- GaN: GaN with 1 O and 3 H added, and 1 Ga and 1 N removed, in charge state +1, structure fb8a50: r²SCAN ΔE vs. initial structure -0.84 eV
- HP1-SiS2 in P21/c: DD-r2SCANH calculated VBM–CBM gap 5.23 eV
- ZrNa$_2$Br$_6$ in R$\bar{3}$, no. 148: rev-vdW-DF2 calculated density 3.76 g/cm3, energy relative to the most stable decomposition products -11 meV atom⁻¹
- IrPtSnP in I4mm, (001) surface: r²SCAN surface energy 0.22 J/m2
- Zr in Cu at 330 °C and −1.5 GPa: VASP (PBE) (remark: positive pressure is hydrostatic tension) binding energy of a vacancy to the solute 0.361 eV, solute relaxation volume Ω$_{rel}$ 12.9 Å3, E$_a$ for solute diffusion 1.53 eV, common logarithm of the diffusion constant of the solute in cm²/sec -14.87
- Si: the Si(001) surface with 1 B, 2 P and 2 H added, and 2 Si removed, structure 518438: our DFT code (PBEsol) ΔE vs. initial structure -0.46 eV
- CsCl-type NpAs: r²SCAN elongation of the equilibrium crystal habit 1, flatness of the Wulff polyhedron 1, Wadell sphericity of the Wulff polyhedron 0.95, {100} Wulff area fraction 0.0 %
- Ba4RhPdAg2 in Pm: r²SCAN calculated density 6.20 g/cm3, cohesive energy of the solid 3.25 eV per atom, electronic DOS g(E$_F$) 0.444 per eV per atom
- layer of sphalerite-structure SiC 20 micrometres thick containing 4 × 10¹⁵ dopants per cubic centimetre: VASP (mBJ) (remark: an upper limit) log10 of the tunneling current at the breakdown voltage -20 A/cm²
- ZnLi$_2$Cl$_4$ in I$\bar{4}$2m, no. 121: r²SCAN cell volume per atom 23.3 Å³/atom [observed: ZnLi2Cl4 (Fd-3m): volume 19.77 Å³/atom (diffraction)]
- ZnPt$_3$ in P2/m, no. 10: r²SCAN formation energy per atom -0.33 eV per atom
- SnS$_2$ (001) surface in P4$_2$/nmc, no. 137: r2SCAN+rVV10 VBM depth below vacuum 6.41 eV [observed: SnS2 (2H polytype, hexagonal layered, P-3m1): ionisation energy 6.44 eV (single crystal, (001) face, 300 K, XPS valence band and secondary electron cut-off)]
- SnPdF$_8$ in C2/m, no. 12: r²SCAN ε$_∞$ (r2SCAN) 3.03
- LaTe (211) surface in Pm$\bar{3}$m, no. 221: PBE surface energy 0.58 J/m2
- SnAlBaH (0001) surface in P3m1, no. 156: r2SCAN+rVV10 (remark: may be polar) surface energy 0.96 J/m2
- ZrScNaTe$_4$ in R3m, no. 160: r2SCAN+rVV10 net spin moment 0.00 Bohr magnetons per atom